First-principles data

When CuHgGaTe3 (Cm, monoclinic) is calculated with r2SCAN, the formation energy is -0.3 eV atom⁻¹.

When Ru2TiMoSi4 (Pm, monoclinic) is calculated with LDA, the DOS near E_F (about ±0.2 eV) is 0.673 states/eV per atom.

When Ir5Rh3 (P4/mmm, tetragonal) is calculated with HISS, the volume is 14 Å³/atom.

When Sc5AlN6 (P-3m1, trigonal) is calculated with PBEsol, the volume is 11 Å³/atom.

When Li2SnO3 (Cmmm) (+1.2% uniaxial strain along [100]) is calculated with LDA, the lowest zone-center optical phonon frequency (negative if imaginary) is 220.2 cm^-1.

We ran MACE-MPA-0 (machine-learned potential) on ZrV2N3 (R32) (remark: without LO-TO splitting) and found that its highest phonon wavenumber at q = 0 (without LO–TO splitting) is 578 cm^-1.

We ran PBEsol on LaNiBi (P63/mmc) (on the lattice of LaNiSb) and found that its average nearest-neighbor distance is 2.770 Å and its average distance from the Bi site to its 3 nearest neighbors is 2.520 Å.

When Ta2Si3C5 (P3m1, trigonal) is calculated with r2SCAN, the lowest zone-center optical phonon frequency (negative if imaginary) is 61.68 cm^-1.

We ran HSE06 on CsRb2Ir3S6 (Cm, monoclinic) (ε_biax = +1% in the (001) plane) and found that its lowest zone-center optical phonon frequency (negative if imaginary) is 69.83 cm^-1.

When MgZn5S4Se2 (P3m1, trigonal) (ε_biax = -2% in the (0001) plane) is calculated with DD-PBE0, the calculated E_g^dir is 2.951 eV.

When Ge2BiSbSe5 (Cm) (-1% uniaxial strain along [100]) is calculated with PBEsol, the volume is 26 Å³/atom.

We ran r²SCAN+SOC on Hf2AlN (C2/m, monoclinic) and found that its DOS near E_F (about ±0.4 eV) is 0.339 states/eV per atom.

When MgRu2Al3 (P4/mmm) is calculated with LDA, the volume is 14 Å³/atom.

In the lab, unstrained AlSb (F-43m) shows a volume of 28.86 Å³/atom (diffraction). When aluminum antimonide (AlSb) (F-43m, cubic) (ε_biax = -1.2% in the (001) plane) is calculated with rSCAN, the volume is 29 Å³/atom.

When BSi2P (I-42d, tetragonal) (under 4 GPa) is calculated with PET-MAD-S 1.6 (machine-learned potential), the lowest zone-center optical phonon frequency (negative if imaginary) is 212.5 cm^-1.

We ran PBEsol on MgLa2SiO6 (R-3) and found that its volume is 11 Å³/atom.